compound  symmetry  system  functional  remark  result  lab value
fluorite-type CoSi₂  No. 225  -  DFT-PBE  doubtful: it includes the strain energy of another functional's geometry  ΔH_f -0.42 eV/atom  formation enthalpy -23.6 kcal/mol (CaF2 type, 298 K)
AlGaInSb₃  No. 8  neutral point defect Sbᵢ, 36 atoms per supercell  DFT (LDA)  doubtful  M_tot per cell 0.000 μ_B; max. atomic spin moment m_s 0.000 μ_B  -
W₄Se₅Te₃  No. 6  neutral point defect Va_Se (site 4 of 5), 24 atoms per supercell  HSE06@PBE  -  computed widest band gap in the vicinity of the Fermi level 0.983 eV; computed ε(lowest unoccupied) − ε(highest occupied) 0.983 eV  -
SnSi₂  No. 119  -  DFT (LDA)  doubtful: it relaxed to a cell whose proportions differ from the given one's by over 8%  computed energy band gap 0.16 eV  -
Ga₇InSe₈  -  free-standing 2D crystal  DFT-PBEsol  -  ⟨d_NN⟩ 2.470 Å; thickness d from the bottommost to the topmost atom 4.936 Å; lattice parameter a 7.565 Å; mean nearest-neighbour (NN) distance of indium for a coordination number of 4 2.597 Å; mean nearest-neighbour (NN) distance of gallium for a coordination number of 4 2.474 Å  -
VN (110)  No. 216  4.6 Å thick film  r²SCAN+rVV10  -  density of states within about 0.2 eV of the Fermi energy 0.732 states/eV per atom  -
Rb₃Cs (110)  No. 225  12.0 Å thick film  DFT-PBEsol  -  work function Φ 2.22 eV  -
BiScO₃  No. 161  -  WC  -  average volume per atom 13.5 Å³ per atom  BiScO3 (C2): volume 13.73 Å³/atom (diffraction)
SiC  Pm  N substituting for C (site 2 of 6), 1 in 12  DFT-r2SCAN  -  lattice parameter a 5.620 Å; cell length b 3.094 Å; cell length c 7.750 Å; average distance from the dopant site to its 4 nearest neighbors 2.272 Å; change in average atomic volume 3.070 %  -
zinc-blende ZnS (110)  -  9.6 Å thick film  HSE06@PBE  -  ionization potential 6.90 eV  ionisation energy 7.5 eV ((110) face, photoemission)
Al₂B₂N₃P (010)  No. 8  5.4 Å thick film  DFT-r2SCAN  -  CBM depth below vacuum 2.78 eV  -
LiAlS2  R3m  Pb substituting for Al, 1 in 7  DFT-PBE  doubtful: it includes the strain energy of another functional's geometry  substitution energy E_sub 2.22 eV  -
TaNb3S8  Cmmm  (100) surface, 4.2 Å film  WC  -  work function Φ 5.34 eV  -
Au₄Ti (110)  No. 87  9.1 Å thick film  DFT-PBEsol  -  density of states within about 0.2 eV of the Fermi energy 0.756 states/eV per atom  -
ZrSe2  -  sheet  DFT-HSE06  -  CBM depth below vacuum 4.95 eV  -
L12 FeNi₃ (111)  -  8.2 Å thick film  DFT (LDA)  -  work function Φ 5.08 eV  -